Compound; Symmetry; Theory; Highest mode slope [cm-1/GPa]; Highest mode Gruneisen parameter; Least Gruneisen parameter of modes from 50 cm-1; Bulk modulus [GPa]; experiment
strontium vanadium oxide SrV₄O₉; No. 85; r2SCAN+U; -2.1; -0.07; -0.1; 36; -
barium chromium nitride Ba₅CrN₅; No. 12; r2SCAN+rVV10; 8.9; 0.38; -0.09; 36; -
alpha-TeO₂; -; r2SCAN meta-GGA; -0.6; -0.03; -0.11; 40; bulk modulus 45.3 GPa (single crystal, 303 K, resonant ultrasound spectroscopy)
cubic perovskite LiBaF₃; -; r2SCAN meta-GGA; 9.1; 1.93; 1.21; 80; bulk modulus 75.9 GPa (powder, equation of state from high-pressure diffraction)
intermetallic SrAu₅; No. 191; r2SCAN meta-GGA; 5.1; 3.02; 2.1; 101; -
α-quartz SiO2; P3221; r2SCAN meta-GGA; -3.4; -0.11; -0.52; 39; bulk modulus 38 GPa (α-quartz)
Zn₂SeS; No. 160; r2SCAN meta-GGA; 6.3; 1.48; -1.1; 71; -
calcium rhodium arsenide CaRh₆As₄; No. 187; r2SCAN meta-GGA; 3.0; 2.11; 1.4; 185; -
iron vanadium selenide Fe₂VSe₄; No. 12; r2SCAN+rVV10; 4.9; 1.22; -0.3; 62; -
strontium iron niobium oxide Sr₄FeNbO₈; No. 65; r2SCAN+U; 8.6; 1.35; 0.14; 131; -
scandium germanide ScGe₂; No. 63; r2SCAN meta-GGA; 4.8; 1.49; 1.01; 83; -
lanthanum rhodium silicide LaRhSi; No. 198; r2SCAN meta-GGA; 5.2; 1.43; -0.2; 106; -
bismuth titanium oxide Bi₂Ti₂O₇; No. 12; r2SCAN meta-GGA; -4.6; -0.17; -7.6; 30; -
Mn₂(PO₄)Cl; No. 33; r2SCAN+U; 7.8; 0.56; -0.8; 77; -
Cs3SbO3; P213; r2SCAN+rVV10; 5.4; 0.18; 0.1; 23; -
zinc-blende CdSe; -; r2SCAN+rVV10; 5.6; 1.80; 1.8; 54; CdSe (P63mc): bulk modulus 55 GPa
Sb₂Te₂Se; No. 160; r2SCAN+rVV10; 2.4; 0.40; 0.2; 31; Sb2Te2Se (R-3m): bulk modulus 44 GPa (powder, high-pressure X-ray diffraction)
yttrium cobalt boride YCo₄B₄; No. 137; r2SCAN meta-GGA; 5.8; 1.64; 0.3; 233; -
weberite-type Ag₂ZnAlF₇; -; r2SCAN meta-GGA; 10.1; 1.42; -2.0; 87; -
Nb₂CP MAX phase; -; r2SCAN meta-GGA; 3.8; 1.46; 1.15; 231; -
Ba2ZnPN; P21/m; r2SCAN+rVV10; 6.6; 0.60; 0.0; 50; -
bismuth zinc oxide Bi₂ZnO₄; No. 12; r2SCAN+rVV10; -1.3; -0.11; -0.5; 51; -
Fe3AlSi2; P4/mmm; r2SCAN meta-GGA; 2.9; 1.58; 1.49; 245; -
zinc tantalum nitride Zn₂TaN₃; No. 36; r2SCAN meta-GGA; 2.8; 0.52; -0.7; 157; -
Na3Mg(CO3)(PO4); P21/m; r2SCAN meta-GGA; 6.2; 0.27; -0.9; 67; -
Ni3Sn-type LaAl3; P63/mmc; r2SCAN meta-GGA; 6.0; 1.17; 0.59; 65; bulk modulus 63 GPa (high-pressure equation of state)
ScSiTe₃; No. 162; r2SCAN+rVV10; 4.5; 0.19; -0.1; 23; -
intermetallic Ti₂Rh; No. 139; r2SCAN meta-GGA; 2.9; 1.44; 1.44; 173; -
magnesium mercury zinc selenide Mg₂HgZn₂Se₅; No. 119; r2SCAN+rVV10; 6.5; 1.10; -1.8; 58; -
Sm2OSeF2; P63/m; r2SCAN meta-GGA; 4.1; 0.73; 0.2; 93; -
hafnium cobalt silicide HfCo₂Si₂; No. 139; r2SCAN meta-GGA; 4.5; 1.75; 1.19; 206; -
YFe4Ge2; P42/mnm; r2SCAN meta-GGA; 5.3; 2.10; 0.76; 120; -